DFT results

[DFT-PBE] NaTl in Fd-3m, +1% biaxial strain in the (110) plane: average volume per atom = 28.8 Å3/atom [lab value: unstrained NaTl (Fd-3m): volume 25.97 Å³/atom (diffraction)]
[PW91+U] Hg1 Se1 Te1 Zn1 in P3m1: average volume per atom = 29.8 Å3/atom
[DFT-PBEsol] ordered PdGe0.25Si0.75 in Cmc21: average volume per atom = 14.9 Å3/atom
[PBE+D3(BJ)] ordered Hf0.5Zr0.5Cl4 in P2, under biaxial strain of +1.5% in the (001) plane (remark: doubtful): direction-averaged hole mass mh (harmonic mean) = 2.165 m₀